Calculated properties

TaPt3 in Pm-3m
functional: r²SCAN
volume: 15.7 Å³ per atom
observed: TaPt3 (Pmmn): volume = 15.39 Å³/atom (diffraction)

Fe5Al3 in Cmmm, #65, under uniaxial strain of -1.5% in the [001] direction
functional: GGA-PBEsol
volume: 11.0 Å³ per atom

NiGaSe2 in P-4m2, at 3 GPa
functional: mBEEF
volume: 20.2 Å³ per atom

NaRhSe2 in R-3m
functional: MACE-MPA-0 (machine-learned potential)
volume: 21.1 Å³ per atom

AgCu3 in C2/m, #12
functional: PET-MAD-S 1.6 (machine-learned potential)
volume: 13.0 Å³ per atom

WTiCSi in R3m
functional: GGA-PBEsol
volume: 12.8 Å³ per atom

Mn4CoPtNi4 in P4/m, #83, (001) biaxial strain, ε = +2%
functional: GGA-PBEsol
remark: not the ground state
volume: 11.8 Å³ per atom

Ta2Au2C in R-3m, #166
functional: SevenNet-l3i5 (machine-learned potential)
volume: 15.8 Å³ per atom

WNi4Al in F-43m, #216
functional: vdW-DF-cx
volume: 11.8 Å³ per atom

COS in R3m, #160
functional: rVV10
volume: 20.2 Å³ per atom

NiRhPdGa in F-43m, #216
functional: DFT-LDA
volume: 12.7 Å³ per atom

In3GaSe4 in R3m, #160
functional: rev-vdW-DF2
volume: 28.6 Å³ per atom